half-Heusler MnRhSb: calculated and measured properties

Lattice constant a
- calculated, r²SCAN: 6.101 Å
- calculated, PBEsol: 6.005 Å
- lab: 6.145 Å (diffraction)
- lab: 6.152 Å (C1_b half-Heusler, 298 K)

Volume
- calculated, PBE: 18.92 Å³/atom
- calculated, HSE03: 19.22 Å³/atom
- calculated, SevenNet-0 (machine-learned potential): 18.97 Å³/atom
- calculated, SevenNet-l3i5 (machine-learned potential): 19.03 Å³/atom
- calculated, r²SCAN: 18.92 Å³/atom
- calculated, HSE06: 19.16 Å³/atom
- calculated, BEEF-vdW: 19.34 Å³/atom
- calculated, PBEsol: 18.05 Å³/atom
- calculated, LAK: 19.97 Å³/atom
- calculated, r2SCAN+rVV10: 18.7 Å³/atom
- lab: 19.34 Å³/atom (diffraction)

Net moment
- calculated, HSE03: 1.321 μB/atom
- calculated, HSE06: 1.307 μB/atom
- calculated, PBEsol+SOC: 1.118 μB/atom
- calculated, BEEF-vdW: 1.171 μB/atom
- calculated, LAK: 1.222 μB/atom
- calculated, r2SCAN+rVV10: 1.218 μB/atom
- calculated, PBEsol: 1.067 μB/atom
- calculated, WC: 1.116 μB/atom
- calculated, AM05: 1.123 μB/atom
- calculated, LDA: 1.033 μB/atom
- calculated, PBE: 1.123 μB/atom
- calculated, vdW-DF2: 1.057 μB/atom
- calculated, mBEEF: 1.263 μB/atom
- calculated, r²SCAN: 1.223 μB/atom
- lab: 1.21 μB (saturation moment per atom, C1_b half-Heusler)